## Li3Ta2NbO9 (Cmmm)
hybrid DFT (HSE06) results
calculated direct band gap: 3.834 eV

## tetragonal Al3AsSb2 (#119), -2.4% biaxial strain in the (001) plane
DD-RSH-CAM results
calculated direct band gap: 1.533 eV

## triclinic Mo3WS12 (molybdenum tungsten sulfide) (#1)
RS-DDH+SOC results
calculated direct band gap: 1.556 eV

## CuPt-type AlInP2
DFT (PBEsol) results
calculated direct band gap: 1.542 eV
expt.: Al0.5In0.5P (alloy, F-43m): smallest direct gap 2.61 eV (film, 6e+17 carriers per cm³, p-type cladding layer in laser structure, photoreflectance)

## PbAg2S2 (P-3m1), on the lattice of BaAg2S2
hybrid DFT (HSE06) results
calculated direct band gap: 1.176 eV

## cubic LiAgS (lithium silver sulfide) (#216), on the lattice of LiAgSe
M11-L results
calculated direct band gap: 0.920 eV

## InGaAl3Sb5 (Imm2)
DFT (r2SCAN) results
calculated direct band gap: 0.962 eV

## hexagonal BN (#187), at 3 GPa
HSE12 results
calculated direct band gap: 6.192 eV
expt.: BN (hexagonal (h-BN), P63/mmc): smallest direct gap 6.45 eV (film, doped, 300 K, photocurrent excitation spectroscopy)

## orthorhombic PbCd2Se3 (lead cadmium selenide) (#44), on the lattice of PbCd2S3
SCAN results
calculated direct band gap: 1.700 eV

## GaIn4As3P2 (R3m)
MS2 results
remark: doubtful: the gap is so narrow that the bands may be crossed or inverted
calculated direct band gap: 0.124 eV

## orthorhombic AlInAsSb (#25), at 2 GPa
r2SCAN-L results
calculated direct band gap: 0.575 eV

## monoclinic YNbO4 (yttrium niobium oxide) (#13), +2.4% uniaxial strain along [100], other dimensions held
hybrid DFT (HSE06) results
calculated direct band gap: 5.410 eV
E_strained − E_unstrained: 6.879 meV atom⁻¹
uniaxial stress σ (positive in tension): 7.478 GPa
expt.: unstrained YNbO4 (monoclinic fergusonite, C2/c): band gap 4.56 eV (powder, 300 K, diffuse reflectance)

## trigonal ZnAl2SnO6 (zinc aluminum tin oxide) (#164), on the lattice of CdAl2SnO6
HSE06+D3(BJ) results
calculated direct band gap: 0.504 eV

## monoclinic Cd4Se3Te (#8)
DFT (LDA) results
calculated direct band gap: 0.196 eV

## monoclinic Rb2PbCd2Se4 (rubidium lead cadmium selenide) (#12)
r2SCAN+rVV10 results
calculated direct band gap: 2.153 eV

## tetragonal In2GaAlAs4 (indium gallium aluminum arsenide) (#115)
hybrid DFT (HSE06) results
calculated direct band gap: 1.121 eV

## orthorhombic Cu2GeSSe2 (#36)
LC-ωPBE results
calculated direct band gap: 6.011 eV

## trigonal HgGeS (#156), -1.2% biaxial strain in the (0001) plane
SCAN results
calculated direct band gap: 1.470 eV

## cubic K2PtF6 (potassium platinum fluoride) (#225)
HSE12s results
calculated direct band gap: 5.551 eV

## tetragonal Mg3GeSe4 (#121)
hybrid DFT (HSE06) results
calculated direct band gap: 2.581 eV

## tetragonal BaSiN2 (#122)
GW (G0W0@r2SCAN) results
calculated direct band gap: 3.618 eV
expt.: BaSiN2 (Cmce): optical gap 4.1 eV (roughly, at an unstated temperature)

## orthorhombic SnSi3O8 (#65)
hybrid DFT (HSE06) results
calculated direct band gap: 5.515 eV

## alpha-GaAgO2 (#166), +3% uniaxial strain along [1-100]
M05-2X results
calculated direct band gap: 7.249 eV
expt.: unstrained GaAgO2 (β, cristobalite structure, Pna21): band gap 2.18 eV

## trigonal Bi4As2S3 (#164)
HSE06+D3 results
calculated direct band gap: 1.239 eV